Calculated properties

Q: What does Boltzmann equation in the hybrid HSE06 give for BaPbAl4O8 (Pm) (temperature: 300)?
A: The average lattice thermal conductivity at 300 K from the Boltzmann transport equation (HSE06) is 2.20 W/(m K), the smallest principal value of the HSE06 BTE lattice thermal conductivity tensor at 300 K is 1.86 W/(m K), the max-to-min anisotropy ratio of the phonon thermal conductivity at 300 K from HSE06 BTE calculations is 1.32, the HSE06 average phonon linewidth-to-frequency ratio at 300 K is 2.7 % and the off-diagonal fraction κOD/κL at 300 K from phonon Boltzmann transport at the HSE06 level is 27.10 %.

Q: What does Boltzmann equation in the hybrid HSE06 give for spinel ZnGa2O4 (Fd-3m) (temperature: 300)?
A: The average lattice thermal conductivity at 300 K from the Boltzmann transport equation (HSE06) is 23.35 W/(m K), the smallest principal value of the HSE06 BTE lattice thermal conductivity tensor at 300 K is 23.35 W/(m K), the max-to-min anisotropy ratio of the phonon thermal conductivity at 300 K from HSE06 BTE calculations is 1.00, the mean relative phonon linewidth at 300 K (BTE, HSE06) is 1.59 % and the off-diagonal fraction κOD/κL at 300 K from phonon Boltzmann transport at the HSE06 level is 3.14 %.
Measurements on it find a thermal conductivity of 19.46 W/(m K) (polycrystal, 295 K).

Q: What does Boltzmann equation in the hybrid HSE06 give for Al4Ge3O12 (C2/m) (temperature: 300)?
A: The average lattice thermal conductivity at 300 K from the Boltzmann transport equation (HSE06) is 23.49 W/(m K), the smallest principal value of the HSE06 BTE lattice thermal conductivity tensor at 300 K is 14.53 W/(m K), the max-to-min anisotropy ratio of the phonon thermal conductivity at 300 K from HSE06 BTE calculations is 2.59, the mean relative phonon linewidth at 300 K (BTE, HSE06) is 0.85 % and the off-diagonal fraction κOD/κL at 300 K from phonon Boltzmann transport at the HSE06 level is 2.38 %.

Task: estimate the Boltzmann equation in the hybrid HSE06 result for NiMnO2 (R-3m) (temperature: 300, grain: 20) (remark: without scattering by spins).
Answer: average lattice thermal conductivity at 300 K from the Boltzmann transport equation (HSE06) 16.48 W/(m K), smallest principal value of the HSE06 BTE lattice thermal conductivity tensor at 300 K 15.78 W/(m K), max-to-min anisotropy ratio of the phonon thermal conductivity at 300 K from HSE06 BTE calculations 1.13 and orientation-averaged phonon thermal conductivity at 300 K for a crystallite size of 20 nm, calculated with the HSE06 hybrid functional 6.5 W/(m K)

Q: What does Boltzmann equation in the hybrid HSE06 give for In2SeS2 (I41md) (temperature: 300)?
A: The average lattice thermal conductivity at 300 K from the Boltzmann transport equation (HSE06) is 1.72 W/(m K) and the mean relative phonon linewidth at 300 K (BTE, HSE06) is 2.62 %.

Q: What does Boltzmann equation in the hybrid HSE06 give for LiSi3As3 (C2/m) (temperature: 300)?
A: The average lattice thermal conductivity at 300 K from the Boltzmann transport equation (HSE06) is 9.11 W/(m K), the smallest principal value of the HSE06 BTE lattice thermal conductivity tensor at 300 K is 2.42 W/(m K), the max-to-min anisotropy ratio of the phonon thermal conductivity at 300 K from HSE06 BTE calculations is 7.74, the mean relative phonon linewidth at 300 K (BTE, HSE06) is 1.86 % and the off-diagonal fraction κOD/κL at 300 K from phonon Boltzmann transport at the HSE06 level is 1.12 %.

Q: What does Boltzmann equation in the hybrid HSE06 give for GaSiCN (R3m) (temperature: 300, grain: 20)?
A: The average lattice thermal conductivity at 300 K from the Boltzmann transport equation (HSE06) is 168.64 W/(m K), the smallest principal value of the HSE06 BTE lattice thermal conductivity tensor at 300 K is 138.68 W/(m K), the max-to-min anisotropy ratio of the phonon thermal conductivity at 300 K from HSE06 BTE calculations is 1.32, the mean relative phonon linewidth at 300 K (BTE, HSE06) is 0.27 %, the off-diagonal fraction κOD/κL at 300 K from phonon Boltzmann transport at the HSE06 level is 0.22 % and the orientation-averaged phonon thermal conductivity at 300 K for a crystallite size of 20 nm, calculated with the HSE06 hybrid functional is 19.7 W/(m K).

Task: estimate the Boltzmann equation in the hybrid HSE06 result for Ba3WO6 (P2_1/c) (temperature: 300).
Answer: average lattice thermal conductivity at 300 K from the Boltzmann transport equation (HSE06) 0.75 W/(m K), smallest principal value of the HSE06 BTE lattice thermal conductivity tensor at 300 K 0.66 W/(m K), max-to-min anisotropy ratio of the phonon thermal conductivity at 300 K from HSE06 BTE calculations 1.30, mean relative phonon linewidth at 300 K (BTE, HSE06) 7.22 % and off-diagonal fraction κOD/κL at 300 K from phonon Boltzmann transport at the HSE06 level 60.45 %

Q: What does Boltzmann equation in the hybrid HSE06 give for Cs2ZrBi2 (Ibam) (temperature: 300)?
A: The average lattice thermal conductivity at 300 K from the Boltzmann transport equation (HSE06) is 0.53 W/(m K), the smallest principal value of the HSE06 BTE lattice thermal conductivity tensor at 300 K is 0.22 W/(m K), the max-to-min anisotropy ratio of the phonon thermal conductivity at 300 K from HSE06 BTE calculations is 4.98, the mean relative phonon linewidth at 300 K (BTE, HSE06) is 4.18 % and the off-diagonal fraction κOD/κL at 300 K from phonon Boltzmann transport at the HSE06 level is 10.28 %.

Q: What does Boltzmann equation in the hybrid HSE06 give for HfZrO4 (I-4m2) (temperature: 300)?
A: The average lattice thermal conductivity at 300 K from the Boltzmann transport equation (HSE06) is 12.39 W/(m K), the smallest principal value of the HSE06 BTE lattice thermal conductivity tensor at 300 K is 5.58 W/(m K), the max-to-min anisotropy ratio of the phonon thermal conductivity at 300 K from HSE06 BTE calculations is 2.83, the mean relative phonon linewidth at 300 K (BTE, HSE06) is 1.64 % and the off-diagonal fraction κOD/κL at 300 K from phonon Boltzmann transport at the HSE06 level is 4.13 %.

Task: estimate the Boltzmann equation in the hybrid HSE06 result for TlPbLaSi3O9 (P-1) (temperature: 300).
Answer: average lattice thermal conductivity at 300 K from the Boltzmann transport equation (HSE06) 0.78 W/(m K), smallest principal value of the HSE06 BTE lattice thermal conductivity tensor at 300 K 0.70 W/(m K), max-to-min anisotropy ratio of the phonon thermal conductivity at 300 K from HSE06 BTE calculations 1.24, HSE06 average phonon linewidth-to-frequency ratio at 300 K 4.0 % and off-diagonal fraction κOD/κL at 300 K from phonon Boltzmann transport at the HSE06 level 38.86 %

Q: What does Boltzmann equation in the hybrid HSE06 give for spinel MgRh2O4 (temperature: 300)?
A: The average lattice thermal conductivity at 300 K from the Boltzmann transport equation (HSE06) is 69.92 W/(m K), the lowest principal lattice thermal conductivity κ_lat at T = 300 K with the HSE06 hybrid functional is 69.9 W/(m K), the max-to-min anisotropy ratio of the phonon thermal conductivity at 300 K from HSE06 BTE calculations is 1.00, the mean relative phonon linewidth at 300 K (BTE, HSE06) is 0.46 % and the off-diagonal fraction κOD/κL at 300 K from phonon Boltzmann transport at the HSE06 level is 0.62 %.

Q: What does Boltzmann equation in the hybrid HSE06 give for CdGeAsP (I2_12_12_1) (temperature: 300)?
A: The average lattice thermal conductivity at 300 K from the Boltzmann transport equation (HSE06) is 9.31 W/(m K), the smallest principal value of the HSE06 BTE lattice thermal conductivity tensor at 300 K is 8.80 W/(m K), the max-to-min anisotropy ratio of the phonon thermal conductivity at 300 K from HSE06 BTE calculations is 1.10, the mean relative phonon linewidth at 300 K (BTE, HSE06) is 0.96 % and the off-diagonal fraction κOD/κL at 300 K from phonon Boltzmann transport at the HSE06 level is 0.63 %.

Task: estimate the Boltzmann equation in the hybrid HSE06 result for Be2SiO4 (I-42d) (temperature: 300).
Answer: average lattice thermal conductivity at 300 K from the Boltzmann transport equation (HSE06) 84.77 W/(m K), lowest principal lattice thermal conductivity κ_lat at T = 300 K with the HSE06 hybrid functional 83.6 W/(m K), max-to-min anisotropy ratio of the phonon thermal conductivity at 300 K from HSE06 BTE calculations 1.02, mean relative phonon linewidth at 300 K (BTE, HSE06) 0.31 % and off-diagonal fraction κOD/κL at 300 K from phonon Boltzmann transport at the HSE06 level 0.80 %

Task: estimate the Boltzmann equation in the hybrid HSE06 result for β-HfB2O5 (temperature: 300).
Answer: average lattice thermal conductivity at 300 K from the Boltzmann transport equation (HSE06) 13.03 W/(m K), lowest principal lattice thermal conductivity κ_lat at T = 300 K with the HSE06 hybrid functional 11.6 W/(m K), max-to-min anisotropy ratio of the phonon thermal conductivity at 300 K from HSE06 BTE calculations 1.35, mean relative phonon linewidth at 300 K (BTE, HSE06) 0.86 % and off-diagonal fraction κOD/κL at 300 K from phonon Boltzmann transport at the HSE06 level 3.57 %

Q: What does Boltzmann equation in the hybrid HSE06 give for GaGe8As (R3m) (temperature: 300)?
A: The average lattice thermal conductivity at 300 K from the Boltzmann transport equation (HSE06) is 43.09 W/(m K), the smallest principal value of the HSE06 BTE lattice thermal conductivity tensor at 300 K is 37.08 W/(m K), the max-to-min anisotropy ratio of the phonon thermal conductivity at 300 K from HSE06 BTE calculations is 1.24, the mean relative phonon linewidth at 300 K (BTE, HSE06) is 0.45 % and the off-diagonal fraction κOD/κL at 300 K from phonon Boltzmann transport at the HSE06 level is 0.47 %.